First-principles data

Formula  Space group  Case  Functional  Remark  Volume [Å³ per atom]  expt.
blue gold (AuIn2)  -  -  DFT-PBEsol  -  23  volume = 22.91 Å³/atom (diffraction)
Ti2NbCN2  P3m1  -  DFT-PBE  -  10  -
Fe-Pt-Ni compound Fe4PtNi3  C2/m  ε_biax = +1.5% in the (001) plane  DFT-PBE  -  12  -
ordered AlP0.2As0.8  R3m  ε_biax = +1% in the (0001) plane  DFT-PBE  -  23  -
lithium mercury phosphide LiHgP  F-43m  ε_biax = +1% in the (111) plane  DFT-PBE  -  20  -
Lu-Dy-Fe compound LuDyFe4  F-43m  -  DFT-PBEsol  -  14  -
titanium platinum silicide TiPt6Si6  P6/mmm  external pressure of 10 GPa  SCAN  doubtful  14  -
TaNbFe4In2  R-3m  -  revPBE  -  15  -
sodium antimonide NaSb  P4/mmm  -  DFT-r2SCAN  -  26  NaSb (P21/c): volume = 29.80 Å³/atom (diffraction)
Ta2NbN3  P-6  -  LAK  -  12  -
Ag6AsPO8  P23  external pressure of 16 GPa  DFT-PBE  -  13  -
ordered Sc0.5In0.5N  C2/m  -  MACE-MPA-0 (machine-learned potential)  -  12  -
NaCl-type tin(II) selenide  -  ε_biax = -1.2% in the (110) plane  DFT (LDA)  -  25  unstrained SnSe (Fm-3m): volume = 27.27 Å³/atom (diffraction)
ordered Sn0.25Ge0.25Si0.5O2  Pm  -  DFT-PBEsol  -  9  -
Ti3Mo3Co7  R3m  -  PET-OMat-S (machine-learned potential)  -  13  -
B2 rhodium aluminide  Pm-3m  -  MACE-MPA-0 (machine-learned potential)  -  14  -